DFT results

Compound  Space group  System  measured  Functional  Remark  Calculated band gap [eV]
CrRuCuIn  P4mm  (110) surface, 6.8 Å film  -  PBEsol  not the ground state; doubtful  0.00
Ge2PBr  Pmn21  sheet, 2 layers  -  vdW-DF-cx  -  1.19
2H-tungsten telluride  -  two-dimensional (2D) nanosheet, 3-layer  WTe2 (1T' monolayer, Pmn21): band gap 0.06 eV (monolayer, film, doped, ARPES)  B3LYP  -  1.79
MoSTe  R3m, #160  two-dimensional (2D) nanosheet, 3-layer  -  WC  -  0.00